DFT results

With DSH, we obtain for GaAl2PSb2 [Imm2] a computed band gap of 1.18 eV.
Calculations on Co substituting for Nb in NbS [P3m1] (1 in 18) with BEEF-vdW yield a density of states within about 0.4 eV of the Fermi level of 0.561 states/eV per atom.
Calculations on the (0001) surface of Nb₃W [R3̄m] (5.6 Å thick) with HSE06 (remark: doubtful: it includes the strain energy of another functional's geometry) yield a surface energy of 2.90 J/m2.
Calculations on C₂Mo₂Ta [C2/m] with PBEsol+DMFT yield a largest lasting moment of a d shell in the paramagnet of 0.098 μB, a largest instantaneous moment of a d shell of 1.758 μB and a mass enhancement of the quasiparticles of 1.105.
Calculations on a Cl substitutional on O in OY₃ [R3̄c] (on 1 of 8 sublattice sites) with r²SCAN (remark: doubtful: two programs disagree under PBEsol) yield a substitution energy of 3.15 eV.
With r²SCAN, we obtain for a neutral Nb vacancy in N₅NbTi₃Zr [R3m] (supercell size: 40 atoms) a density of states within about 0.4 eV of the Fermi level of 0.377 states/eV per atom.
Calculations on CaLa₂Mg [P4mm] with GGA-PBEsol yield a density of states within about 0.2 eV of the Fermi level of 1.162 states/eV per atom, a mean Fermi velocity of 2.885 10⁵ m/s, a shear modulus (Hill average) of 15.96 GPa, a Young's modulus (Hill average) of 39.55 GPa, an elastic constant C11 of 48.07 GPa and an elastic constant C12 of 6.91 GPa.
Calculations on AuCo₂S₄ [I4₁/amd] with optB88-vdW yield a density of states within about 0.4 eV of the Fermi level of 0.474 states/eV per atom.
Calculations on a (101̄0)-oriented film of Ca₂MgRh₃ (~10 Å thick, indexed on the ordered crystal's axes, outermost Ca replaced by La) with HSE06 yield a computed band gap of 0.00 eV.
Calculations on GeIrP [Pmn2₁] with r2SCAN+SOC yield a volume of 15.9 Å³/atom.
Calculations on the (010) surface of SSn [P2₁2₁2₁] (14.8 Å thick) with HSE06 yield a computed band gap of 1.60 eV. When bulk SSn (orthorhombic (GeS-type, Pnma)) is measured, the band gap is 1.16 eV (single crystal, 20 K, x-polarised optical absorption).
With LDA, we obtain for Ir₂PdTi₃ [P4/mmm] a density of states within about 0.2 eV of the Fermi level of 1.147 states/eV per atom.
With PBEsol+D3, we obtain for the (100) surface of BeTe₃Zn₂ [Imm2] (8.4 Å thick) a computed band gap of 2.22 eV.
With HSE06, we obtain for a neutral Si vacancy in C₂GeHf₄Si [P6̄m2] (supercell size: 32 atoms) a density of states within about 0.4 eV of the Fermi level of 0.315 states/eV per atom.
With HSE06, we obtain for the (110) surface of RhSnZn [F4̄3m] (4.3 Å thick) (remark: doubtful) a density of states within about 0.2 eV of the Fermi level of 0.268 states/eV per atom.
With HSE12, we obtain for SrCu2In5 [C2/m] a density of states within about 0.2 eV of the Fermi level of 0.244 states/eV per atom.
With HSE03, we obtain for a two-dimensional crystal of F₆MoZn [C2/m] (number of layers: 1) a net magnetic moment of 0.25 μB/atom.
With PET-MAD-S 1.6 (machine-learned potential), we obtain for a neutral Pt vacancy (8-fold site) in Ca₂Ge₄Pt₃Ta [P4̄m2] (30-site supercell, all Δμ = 0 relative to the elemental phases) a formation energy of 2.83 eV.
With LDA, we obtain for the (100) surface of DyAgTe2 [P-421m] (3.5 Å film) an electron affinity of 4.60 eV.
With HSE06, we obtain for the (110) surface of Mn₃Nb₂Ta [P4/mmm] (6.4 Å thick) (remark: doubtful: it includes the strain energy of another functional's geometry) a surface energy of 1.54 J/m2.
With GGA-PBEsol, we obtain for the (100) surface of Au₇Pd₅ [C2/m] (19.3 Å thick) a surface energy of 1.51 J/m2.
Calculations on O₈Ru₃Sr₂ [C2/m] with HSE06 (remark: doubtful: it includes the strain energy of another functional's geometry) yield a formation energy of -1.68 eV/atom.
With HSEsol, we obtain for the (100) surface of AuCu₂Zn [I4̄m2] (5.6 Å thick) a work function of 4.53 eV.
With GGA-PBEsol, we obtain for a neutral La vacancy in LaPt2Al3 [P6/mmm] (36-atom cell) a density of states within about 0.4 eV of the Fermi level of 0.516 states/eV per atom.
With HSE06, we obtain for the (100) surface of Cu₃Pt₄ [I4/mmm] (4.1 Å thick) a work function of 4.94 eV.
With HSE06, we obtain for neutral interstitial Al in HfPdSi [Pnma] (24-site supercell, all Δμ = 0 relative to the elemental phases) (remark: doubtful: it includes the strain energy of another functional's geometry) a formation energy of 5.20 eV.
Calculations on the (110) surface of SbTeY₂ [P4/mmm] (15.3 Å thick) with PET-OMAD-S (machine-learned potential) yield a surface energy of 0.52 J/m2.
With r²SCAN, we obtain for TiSiNbGe3 [C2] a shortest distance between two atoms of 2.583 Å.
With r2SCAN+D3(BJ), we obtain for neutral interstitial H in B₂CaO₆Sn [R3̄] (supercell size: 40 atoms) (remark: doubtful: the result may have an error that comes from the set-up or the analysis) a largest spin moment on one atom of 0.135 μB.
With r2SCAN+SOC, we obtain for the (001) surface of LaRhBN [P4/nmm] (22.4 Å film) a work function of 1.78 eV.
Calculations on Ge2SnCl7F [Cm] with HSEsol yield a computed band gap of 2.64 eV.
Calculations on ZrSnSiGeO8 [I-4m2] with SevenNet-0 (machine-learned potential) yield a volume of 11.7 Å³/atom.